Computed values

At the GAM level, LaRhGe3 [Fmm2] shows a near-Fermi-level density of states (DOS, window half-width ≈ 0.4 eV) of 0.406 states/eV per atom. According to DFT (LDA), CaBiN [Pmmn] has an average volume per atom of 20.3 Å³/atom. According to hybrid DFT (HSE06), CdTiBr6 [R-3] has a calculated bandgap energy of 2.16 eV. At the PET-OMAD-S+D3(BJ) (machine-learned potential) level, CuAu-ordered copper indium selenide (ε_biax = +1.5% in the (001) plane) shows an average volume per atom of 23.5 Å³/atom. In experiments on unstrained CuInSe2 (I-42d), the volume is 24.26 Å³/atom (diffraction).